r2SCAN predicts that Ti6Rh7Al16 in Fm-3m (remark: the magnetic order is undecided) has a magnetic moment of 0.0 μB/atom. r2SCAN gives Ti4N3 in R-3m a formation energy of -1.7 eV/atom. r2SCAN predicts that the point defect H(i) in Pt3Si2 in Cmcm has a binding energy of one added H atom of -0.71 eV, a volume that one added H atom takes up of 3.0 Å³ and a change of the cell's net moment with one H atom added of 0.00 μB. r2SCAN predicts that Li2NiSiO4 in Pmn2_1 has a calculated least direct gap of 2.22 eV. r2SCAN+rVV10 gives Zn3Al2Te6 in P1 a density of 5.18 g/cm³, an energy above competing phases of 20 meV/atom and a cohesive energy of 3.01 eV/atom. r2SCANh predicts that Bi11Sc12NbO48 in C2 has a volume of 12 Å³/atom. the study of doping limits (r2SCAN, against HSE06's band edges) predicts that tetragonal PbWO4 has a n-type doping limit below the conduction-band bottom of 0.81 eV and a p-type doping limit above the valence-band top of 1.11 eV. r2SCAN+rVV10 predicts that Li3YS3 in R-3 has a formation energy of -1.8 eV/atom. r2SCAN predicts that Ti2CS in P6_3/mmc has a volume of 12 Å³/atom. As measured, it has a volume of 12.49 Å³/atom (diffraction). r2SCAN+D4 gives YTh2 in P-3m1 a formation energy of 0.0 eV/atom. r2SCAN+rVV10 gives Rb4MgCl6 in R-3c a shear modulus of 12 GPa and a Young's modulus of 30 GPa. r2SCAN gives Sc5HfN5 in C2/m a surface energy of the lowest termination of the easiest face at the N-rich limit of 1.37 J/m² and a work function of the lowest termination of the easiest face at the N-rich limit of 2.37 eV. r2SCAN+rVV10 gives the (20-1) AuGa3(NO2)4(NO3)16 surface in C2 a surface energy of 0.2 J/m2. BEEF-vdW predicts that the point defect H(i) in HoPdGa4 in Cmcm (remark: 4f moments left out) has a binding energy of one added H atom of -0.75 eV, a volume that one added H atom takes up of 6.8 Å³ and a change of the cell's net moment with one H atom added of 0.00 μB. r2SCAN+rVV10 predicts that Ti2SbS6 in C2/m has an exfoliation energy of 19.1 meV/Å². r2SCAN predicts that W2O5 in P2/m has a bulk modulus of 208 GPa. r2SCAN+rVV10 predicts that Ca3Al2O6 in R-3m has an electrons' distance to the next band at their edge of 1.23 eV, a holes' least distance to the next band, among the states near their edge of 0.17 eV, a hole mass in the lightest direction of 1.47 mₑ, a hole mass in the heaviest direction of 23.4 mₑ, a distance from the holes' edge to the other spin's of 0.00 eV and a holes' distance to the next band at their edge of 0.28 eV. r2SCAN predicts that the point defect Va(O)× in Ba2Cu2O3 in C2/m (O-rich) has a formation energy of 4.5 eV. r2SCAN+DMFT at 600 K predicts that MgIrO4 in P21/c (double counting: following, kelvin: 600) has a magnetic ions' share of the states at the poorer edge of the gap by DMFT, taken as 0 if there is no gap or a wide band sets it of 0.00 %. r2SCAN predicts that MgZnTi2O6 in R3 has a density of 4.55 g/cm³, an energy above competing phases of 4 meV/atom and a cohesive energy of 5.91 eV/atom. r2SCAN+rVV10 gives the (02-21) CdBiAs surface in P3m1 a surface energy of 0.6 J/m2. r2SCAN+rVV10 gives PbBi2Po2S2 in R-3m a bulk modulus of 38 GPa. r2SCAN+rVV10 predicts that the (011) Cd3(BO3)2 surface in P-1 has an ionization potential of 6.2 eV. BEEF-vdW gives Zr3Pt3Sb4 in I-43d (compare: mixture) a formation energy in BEEF-vdW of -0.727 eV per atom, a spread of the formation energy over BEEF-vdW's ensemble of 0.215 eV per atom, a spread of the energy above the mixture of its competing phases of 74 meV per atom and a share of the ensemble in which it lies below the mixture of its competing phases of 27 %. r2SCAN+rVV10 gives the (11-3) CaLa2PtO6 surface in P2_1/c a surface energy of 1.5 J/m2. r2SCAN+rVV10 predicts that lithiowodginite (LiTa3O8) has a volume of 11 Å³/atom. Measurements on it find a volume of 11.41 Å³/atom (diffraction). r2SCAN+D4 gives Sb2Te3 in P-3m1 a calculated least direct gap of 0.47 eV. r2SCAN predicts that Mn2Sn in C2/m has a magnetic moment of 0.0 μB/atom. In experiments on Mn2Sn (P63/mmc), the saturation moment per atom is 0.9 μB. r2SCAN+rVV10 predicts that SrAgTeF in P4/nmm has a magnetic moment of 0.0 μB/atom. r2SCAN predicts that Dy6RuCd5 in Cmmm has a mean energy of a set of vacancies of 1.16 eV. r2SCAN gives Hf2NbC3 in P-3m1 a bulk modulus of 267 GPa. r2SCAN gives Nb3MnFe8 in R3m a bulk modulus of 171 GPa.